Simulation summary

cotunnite (PbCl$_2$) (No. 62), (010) face, 4.5 Å thick layer
functional: PBEsol
ionization potential: 7.2 eV

Ge2SSe (P21/m), sheet, 2 layers
functional: LDA
ionization potential: 4.9 eV
experiment: Ge2SSe (alloy, Pnma): ionisation energy = 5.6 eV (XPS)

(11$\bar{2}$0)-oriented CuPt-ordered GaAs$_{0.5}$Sb$_{0.5}$ surface (No. 160), 8.5 Å thick layer
functional: LDA
ionization potential: 4.9 eV

Sn$_3$SSe$_5$ (No. 8), two-dimensional structure, 1-layer
functional: PBEsol+D3
remark: doubtful
ionization potential: 5.9 eV

(100)-oriented SrSbBr surface (No. 43), 3.7 Å thick layer
functional: PBE
remark: doubtful: the cells may differ in a second way, such as a distortion that only some of them made, so their differences needn't come from the stated change
ionization potential: 4.5 eV

(11$\bar{2}$0)-oriented ordered GaP$_{0.2}$As$_{0.8}$ surface (No. 160), 8.1 Å thick layer
functional: PBE
ionization potential: 5.0 eV

La2SO6 (C2/c), (001) surface, 15.9 Å film
functional: PBEsol
ionization potential: 4.9 eV

(11$\bar{2}$0)-oriented ordered Cs$_{0.5}$K$_{0.5}$Br surface (No. 166), 5.0 Å thick layer
functional: PBE
ionization potential: 5.7 eV